Simulation summary

Experiment gives Cr2N (P-31m) a band gap of 0 eV (metallic, no gap). AM05 gives Cr2N (space group P-31m, trigonal) a theoretical energy band gap of 0.00 eV.

Experiment gives BrInSb2Se4 (C2/m) a volume of 27.35 Å³/atom (293 K, diffraction). PBEsol predicts that BrInSb2Se4 (space group C2/m, monoclinic) has a V/N of 26.9 Å^3/atom.

In experiments on SrMn2As2 (P-3m1), the ordered moment is 3.6 μB (for Mn, give or take 0.2, at 5 K, by neutron diffraction, on a single crystal). LDA gives SrMn2As2 (space group P-3m1) a site-resolved spin magnetic moment of Mn of 2.74 μB.

vdW-DF-cx predicts that Nb2O15Pb2Se4 (space group C2/c, monoclinic) has an a-axis lattice constant of 26.638 Å, a b of 7.016 Å, a length of lattice vector c of 7.668 Å and a lattice angle β of 94.01 degrees.

r2SCANh gives LiBH4 (space group Pnma) an a-axis lattice constant of 7.190 Å, a b of 4.368 Å and a length of lattice vector c of 6.538 Å.

r2SCAN+D3 predicts that rhombohedral Bi2Te3 (space group R-3m) has an ω_max(Γ) with LO-TO splitting of 146 cm-1.

HSEsol gives H3KO6Se2 (space group Pbcn, orthorhombic) a V/N of 13.1 Å^3/atom.

Experiment gives AgCs2F4 (I4/mmm) a volume of 21.27 Å³/atom (diffraction). HSE06+D3 predicts that AgCs2F4 (space group Cmce, orthorhombic) has a V/N of 21.0 Å^3/atom.

As measured, ErPt3 (Pm-3m) has a formation enthalpy of -370 kJ/mol (give or take 0.019, by direct synthesis calorimetry). revPBE+D3 gives L12 ErPt3 a formation energy per atom of -1.05 eV per atom.

Experimentally, Si (Fd-3m) has a highest zone-centre phonon of 520 cm⁻¹ (Raman scattering). rVV10 gives Si (remark: without LO-TO splitting) a highest phonon wavenumber at q = 0 (without LO–TO splitting) of 498 cm-1.

r2SCAN predicts that KZn4(BO3)3 (space group P2/c) has a cohesive energy per atom of 5.09 eV per atom.

Measurements on CaH2O2 (P-3m1) find a formation enthalpy of -986.1 kJ/mol (298.15 K, assessed experimental reference value). vdW-DF-cx predicts that portlandite CaH2O2 has a formation energy per atom of -1.94 eV per atom.